First-principles data

With hybrid DFT (HSE06), we obtain for zabuyelite (Li2CO3) (C2/c) a calculated VBM–CBM gap of 7.28 eV. As measured, Li2CO3 (C2/c) has an optical gap of 7.5 eV (roughly, between 7.1 and 7.6 eV by the onset's assumed shape, at 295 K, by reflection electron energy loss spectroscopy).
With DFT (r2SCAN), we obtain for the Hf-Nb-Fe-Al compound HfNb$_{3}$Fe$_{4}$Al$_{16}$ (P4/mmm) a formation energy of -0.36 eV per atom.
Calculations on barium iridium oxide (BaIr$_{2}$O$_{5}$) (P$\bar{1}$) with DFT (r2SCAN) yield a ρ$_{calc}$ of 8.16 g/cm^3, an energy relative to competing phases of 77 meV/atom and an atomization energy per atom of 5.23 eV per atom.
With DFT (r2SCAN), we obtain for Y$_{3}$Gd$_{2}$CaNaO$_{5}$Br$_{2}$Cl$_{4}$ (Cm) a bulk modulus B of 32 GPa.
With the RPA on the bulk modulus (on r²SCAN's orbitals), we obtain for cerium yttrium protactinium oxide (CeYPaO$_{6}$) (Imm2) a RPA bulk modulus of 220 GPa.
With DFT (r2SCAN), we obtain for the Zr-Pd-Pt compound ZrPd$_{2}$Pt (Cmcm) a magnetic moment per atom of 0.00 μB per atom.
With DFT (r2SCAN), we obtain for magnesium nickel hydride (MgNi$_{2}$H$_{3}$) (I4/mmm) a mean reaction energy for full H$_{2}$ release of 0.47 eV per molecule and a total mass fraction releasable as H$_{2}$ of 2.09 %.
Calculations on copper osmium oxide (Cu$_{3}$Os$_{4}$O$_{12}$) (Im$\bar{3}$) with DFT (r2SCAN) yield a magnetic moment increase Δμ/μ under 1% tensile volumetric strain of 1.86 %.
With r²SCAN+rVV10, we obtain for NbMoMn3P5 (Pmn21) a calculated VBM–CBM gap of 0.00 eV.
Calculations on francium potassium antimonide (Fr$_{2}$KSb) (F$\bar{4}$3m) with r²SCAN+rVV10 yield an energy relative to competing phases of 22 meV/atom.
With DFT (r2SCAN), we obtain for niobium zinc aluminum silicide (NbZnAlSi) (P4/nmm) a calculated VBM–CBM gap of 0.00 eV.
With PBEsol+DMFT at 600 K with a fixed double counting, paramagnetic, we obtain for scandium iron carbide (ScFeC$_{2}$) (P6$_{3}$/mmc) (double counting: fixed, bands: pbesol, kelvin: 600) a DMFT bandgap E$_{g}$ in the PM phase of 0.0 eV, a DFT+DMFT mass enhancement factor of 1.84, a γ$_{DMFT}$ per f.u. of 13.5 mJ/(mol K²), a largest long-lived local moment along one axis in paramagnetic DMFT of 0.78 μ_B and a highest DMFT-calculated instantaneous local moment along the quantization axis of 1.90 μ_B.
With DFT (r2SCAN), we obtain for KSiON (Ima2) a bulk modulus B of 102 GPa.
With r²SCAN, by a search for non-collinear orders, we obtain for the Mn-Ni-Al compound MnNiAl (I4mm) a net magnetic moment (non-collinear calculation) of 0.00 μB per formula unit.
Calculations on strontium cobalt iron nitride (Sr$_{4}$CoFeN$_{4}$) (P2$_{1}$/m) with DFT (r2SCAN) yield a maximum local moment m$_{max}$ of 1.82 μ_B, a magnetization of 0.00 T and an E(lowest non-FM order) − E(FM) of -178 meV per magnetic atom.
Calculations on Cd3Te2Se (Imm2) with r²SCAN+rVV10 yield a bulk modulus B of 46 GPa.
Calculations on the Sr-Hf-Zn compound Sr$_{2}$HfZn (Pmma) with DFT (r2SCAN) yield a ρ$_{calc}$ of 4.70 g/cm^3, an energy relative to competing phases of 1 meV/atom, an atomization energy per atom of 2.98 eV per atom and a N(E$_{F}$) of 1.01 per eV per atom.
Calculations on a (1 0 1)-oriented surface of lead mercury fluoride (PbHg$_{2}$F$_{6}$) (Cmce) with DFT (r2SCAN) (remark: perhaps lowered by a distortion) yield a surface energy of 0.28 J m-2.
Calculations on molybdenum platinum phosphide (MoPt$_{3}$P$_{5}$) (Pnma) with r²SCAN+rVV10 yield an average volume per atom of 16.0 Å³ per atom.
With r²SCAN+U+rVV10, we obtain for NiGeF$_{7}$ (I4/m) (remark: the magnetic order is undecided) a magnetic moment per atom of 0.11 μB per atom.
With r²SCAN+DMFT at 600 K with a fixed double counting, paramagnetic, we obtain for the Cr-Ru-Al compound Cr$_{2}$Ru$_{3}$Al (P$\bar{3}$m1) (double counting: fixed, bands: r2scan, kelvin: 600) a DMFT bandgap E$_{g}$ in the PM phase of 0.0 eV and a largest long-lived local moment along one axis in paramagnetic DMFT of 1.21 μ_B.
With DFT (r2SCAN), we obtain for InAg$_{3}$GeO$_{5}$ (P2/c) a ρ$_{calc}$ of 7.27 g/cm^3, an energy relative to competing phases of 43 meV/atom, an atomization energy per atom of 3.96 eV per atom and a N(E$_{F}$) of 0.04 per eV per atom.
Calculations on lanthanum beryllium boride (La$_{7}$Be$_{3}$B$_{39}$) (R3) with DFT (r2SCAN) yield a ρ$_{calc}$ of 4.56 g/cm^3, an energy relative to competing phases of 41 meV/atom, an atomization energy per atom of 6.28 eV per atom and a N(E$_{F}$) of 0.09 per eV per atom.
With DFT (r2SCAN), we obtain for Sr6CoRuSi (P21/m) an average volume per atom of 40.8 Å³ per atom.